First-principles data

crystal; space group; case; theory; remark; result; lab value
Tl2ZrBr6; R-3; Nb on the Zr site (Nb(Zr)), on 1 of 4 sublattice sites; DFT-HSE06; doubtful; calculated max. energy gap near EF 1.577 eV; -
Cd4Se3Te; Pm; -; mBEEF; -; "calculated max. energy gap near EF 0.953 eV; calculated energy separation between the highest filled and lowest empty states 0.953 eV"; -
Hf2ZrSn2Se10; P-3m1; neutral Zr on the Sn site (Zr(Sn)), 45-atom host supercell; HSE06+D3(BJ); -; "calculated max. energy gap near EF 0.715 eV; calculated energy separation between the highest filled and lowest empty states 0.715 eV"; -
2H-SnS2; -; Cr on the Sn site (Cr(Sn)), on 1 of 9 sublattice sites; HISS; -; "calculated max. energy gap near EF 1.725 eV; calculated energy separation between the highest filled and lowest empty states 0.199 eV; maximum atom-resolved spin moment 3.071 μB"; undoped SnS2 (P-3m1): band gap = 2.17 eV
sinoite (Si2N2O); -; Ru on the Si site (Ru(Si)), Ru doping level: 25%; sX-LDA; -; "calculated max. energy gap near EF 2.262 eV; calculated energy separation between the highest filled and lowest empty states 2.262 eV"; -
tetragonal PbTiO3; P4mm; Ru substituting for Ti, 1 in 8; v2-sregTM; -; "calculated max. energy gap near EF 0.615 eV; calculated energy separation between the highest filled and lowest empty states 0.615 eV"; -
Mo2SSe2Te; -; Sb on the Te site (Sb(Te)) in a sheet, Sb doping level: 25%; TASK; -; "calculated max. energy gap near EF 1.061 eV; calculated energy separation between the highest filled and lowest empty states 0.280 eV"; -
Nb2MoO8; P1; Zr on the Nb site (Zr(Nb)) (site 2 of 2), on 1 of 6 sublattice sites; DFT-HSE06; -; "calculated max. energy gap near EF 2.814 eV; calculated energy separation between the highest filled and lowest empty states 0.000 eV"; -
Ba4N2FBr; R-3m; C on the N site (C(N)), on 1 of 8 sublattice sites; vdW-DF2; -; "calculated max. energy gap near EF 0.277 eV; calculated energy separation between the highest filled and lowest empty states 0.277 eV"; -
In5GaP6; C222; neutral P vacancy (V(P)) (next to 1 Ga and 3 In), 24-atom host supercell; DFT-HSE06; -; "calculated max. energy gap near EF 0.693 eV; calculated energy separation between the highest filled and lowest empty states 0.000 eV"; -
KInW2O8; P-3m1; neutral O vacancy (V(O)) (1-fold site), 36-atom host supercell; DFT-HSE06; doubtful; calculated max. energy gap near EF 3.210 eV; -
LiN3; C2/m; -; v2-sregTM; -; "calculated max. energy gap near EF 3.954 eV; calculated energy separation between the highest filled and lowest empty states 3.954 eV"; -
AgAuAl2O4; P-6m2; neutral Ag on the Al site (Ag(Al)), 32-atom host supercell; DFT-HSE06; doubtful: the moment doesn't fit the electron count, so bands are partly filled on this k-mesh; "calculated max. energy gap near EF 0.214 eV; calculated energy separation between the highest filled and lowest empty states 0.000 eV; net magnetic moment of the simulation cell (spin only) 0.500 μB; maximum atom-resolved spin moment 0.414 μB"; -
ScBi2SbTe6; Pm; -; HSE06+D3(BJ); -; "calculated max. energy gap near EF 0.966 eV; calculated energy separation between the highest filled and lowest empty states 0.966 eV"; -
K2NaFeO3; Cmme; F on the O site (F(O)) (next to 1 Fe), on 1 of 12 sublattice sites; r2SCAN+rVV10; -; "calculated max. energy gap near EF 1.730 eV; calculated energy separation between the highest filled and lowest empty states 1.730 eV"; -
Ba2Ag2Se3; P-1; neutral Se vacancy (3-fold site), 28-atom cell; DFT-HSE06; -; "calculated max. energy gap near EF 1.944 eV; calculated energy separation between the highest filled and lowest empty states 1.944 eV"; -
Pb4S3Te; Pm; -; DFT-HSE06; -; "calculated max. energy gap near EF 0.824 eV; calculated energy separation between the highest filled and lowest empty states 0.824 eV"; -
CuAsSe2; Pnma; -; HSE06+D3(BJ); -; "calculated max. energy gap near EF 0.880 eV; calculated energy separation between the highest filled and lowest empty states 0.880 eV"; -
wurtzite CdS; P6_3mc; Ti on the Cd site (Ti(Cd)), Ti doping level: 12.5%; DFT-HSE06; -; "calculated max. energy gap near EF 1.654 eV; calculated energy separation between the highest filled and lowest empty states 0.297 eV; net magnetic moment of the simulation cell (spin only) 2 μB; maximum atom-resolved spin moment 1.459 μB"; undoped CdS (greenockite, P63mc): band gap = 2.4 eV
NaLi2AcP2; P-3m1; -; OFR2; -; "calculated max. energy gap near EF 1.030 eV; calculated energy separation between the highest filled and lowest empty states 1.030 eV"; -
Ga5AlNP5; Pm; -; DFT-HSE06; -; "calculated max. energy gap near EF 1.055 eV; calculated energy separation between the highest filled and lowest empty states 1.055 eV"; -
Y2GeO5; C2/c; Zn on the Ge site (Zn(Ge)), on 1 of 4 sublattice sites; DD-RSH-CAM; doubtful; calculated max. energy gap near EF 3.890 eV; -
HCrO2; Cc; -; MS-PBEl; -; "calculated max. energy gap near EF 2.568 eV; calculated energy separation between the highest filled and lowest empty states 2.568 eV"; HCrO2 (phase not stated): optical gap = 3.0 eV (n-type inner layer of passive film on Cr, pH 8.5 buffer, photocurrent spectroscopy)
Ag2In2SiS6; Cc; -; DFT-r2SCAN; -; "calculated max. energy gap near EF 1.447 eV; calculated energy separation between the highest filled and lowest empty states 1.447 eV"; band gap = 2.41 eV (monoclinic)
KCdSbCl6; P312; neutral H interstitial defect (H(i)), 27-atom host supercell; optB88-vdW; doubtful; calculated max. energy gap near EF 1.922 eV; -
MgCd5S2Te4; Cm; neutral S vacancy (next to 2 Cd and 2 Mg), 24-atom cell; GW (G0W0 from r2SCAN); -; "calculated max. energy gap near EF 1.488 eV; calculated energy separation between the highest filled and lowest empty states 1.488 eV"; -
KTaO3; Pm-3m; -; MVS; -; "calculated max. energy gap near EF 2.847 eV; calculated energy separation between the highest filled and lowest empty states 2.847 eV"; band gap = 3.62 eV (cubic perovskite, 286 K, second of two analyses of same data, Faraday effect)
HfTi2SiO8; Imm2; neutral Ti vacancy (V(Ti)) (site 2 of 2), 48-atom host supercell; DFT-HSE06; -; "calculated max. energy gap near EF 2.160 eV; calculated energy separation between the highest filled and lowest empty states 1.006 eV; net magnetic moment of the simulation cell (spin only) 4 μB"; -
Cd2GeSe4; I-4; P on the Se site (P(Se)), on 1 of 20 sublattice sites; HSE12; -; "calculated max. energy gap near EF 1.779 eV; calculated energy separation between the highest filled and lowest empty states 1.779 eV; net magnetic moment of the simulation cell (spin only) 1 μB; maximum atom-resolved spin moment 0.467 μB"; -
wurtzite GaP; -; Li on the Ga site (Li(Ga)), on 1 of 18 sublattice sites; DFT (LDA); -; "calculated max. energy gap near EF 1.257 eV; calculated energy separation between the highest filled and lowest empty states 0.000 eV"; GaP (P63mc): band gap = 2.19 eV (nanostructure, film, 10 K, photoluminescence excitation)
SrSnO3; P2_1/m; H on the O site (H(O)) (site 2 of 3), on 1 of 18 sublattice sites; DD-r2SCANH; doubtful; calculated max. energy gap near EF 2.759 eV; undoped SrSnO3 (Pnma): band gap = 3.9 eV (powder, 295 K, UV-Vis-NIR reflectance)
Sb4STe5; -; neutral Te vacancy (site 5 of 5) in a sheet, 20-atom cell; BLYP; -; "calculated max. energy gap near EF 0.281 eV; calculated energy separation between the highest filled and lowest empty states 0.281 eV"; -